Q: What does r2SCAN+D3(BJ) give for Ta7NbC8 (C2/m) (+2% biaxial strain in the (001) plane, other dimensions held)?
A: The calculated VBM–CBM gap is 0.0 eV.

Task: estimate the PBEsol result for IrTi<sub>3</sub>Si<sub>4</sub> (Pm, No. 6) (biaxial ε<sub>∥</sub> = -1%, (001) plane).
Answer: calculated VBM–CBM gap 0.0 eV

Q: What does r2SCAN+D3(BJ) give for AlB3N4 (C2/m) (at 6 GPa)?
A: The calculated VBM–CBM gap is 2.3 eV.

Task: estimate the PBEsol result for ordered NiGe<sub>0.25</sub>Si<sub>0.75</sub> (R3, No. 146) (biaxial ε<sub>∥</sub> = -3%, (0001) plane).
Answer: calculated VBM–CBM gap 0.0 eV

Task: estimate the PBEsol result for GaAlO3 (R3m) (-1% biaxial strain in the (0001) plane).
Answer: calculated VBM–CBM gap 2.8 eV
As measured, GaAlO3 (alloy, R-3c) has a band gap of 6.45 eV (film, XPS energy-loss onset).

Q: What does HSE06@PBE give for Ge3SSeTe (No. 156) (-1.5% isotropic strain within the (11-20) plane) (remark: doubtful: the k-points may have missed a band edge, or a crossing of bands)?
A: The calculated VBM–CBM gap is 0.6 eV.

Task: estimate the GFN1-xTB (tight binding) result for GeSi4C (P3m1).
Answer: calculated VBM–CBM gap 0.0 eV

Task: estimate the PBEsol result for tetragonal InLiO<sub>2</sub>.
Answer: calculated VBM–CBM gap 1.9 eV
Measurements on InLiO2 (I41/amd) find an optical gap of 4.0 eV (from a Tauc plot, at an unstated temperature, by diffuse reflectance, on a powder).

Task: estimate the PBEsol+U result for CuAuK<sub>2</sub>O<sub>4</sub> (Amm2, No. 38).
Answer: calculated VBM–CBM gap 0.8 eV

Q: What does GLLB-SC give for ordered In<sub>0.25</sub>Ga<sub>0.25</sub>Al<sub>0.5</sub>N (P3m1, No. 156) (uniaxial strain ε = +0.5% along [1-100])?
A: The calculated VBM–CBM gap is 2.4 eV.

Task: estimate the revPBE result for NiPtAgAl (F-43m).
Answer: calculated VBM–CBM gap 0.0 eV

Task: estimate the PBE result for an ultrathin sheet of WSSe (ε<sub>biax</sub> = -1% in plane).
Answer: calculated VBM–CBM gap 1.8 eV

Q: What does PBEsol give for SrCsBr<sub>3</sub> (Pnma, No. 62) (uniaxial strain ε = -0.75% along [010])?
A: The calculated VBM–CBM gap is 4.6 eV.

Q: What does HSE06 give for GeSn<sub>2</sub>S<sub>3</sub>Se<sub>3</sub> (P3m1, No. 156)?
A: The calculated VBM–CBM gap is 0.7 eV.

Task: estimate the PBEsol result for Tl<sub>3</sub>In<sub>3</sub>LuMg (P-4m2, No. 115) (biaxial ε<sub>∥</sub> = +1%, (001) plane).
Answer: calculated VBM–CBM gap 0.0 eV

Task: estimate the PBEsol result for elpasolite YLiCs<sub>2</sub>Cl<sub>6</sub> (biaxial ε<sub>∥</sub> = +0.5%, (110) plane).
Answer: calculated VBM–CBM gap 4.8 eV
Experiment gives unstrained YLiCs2Cl6 (Fm-3m) a band gap of 7.5 eV (estimate from optical spectroscopy).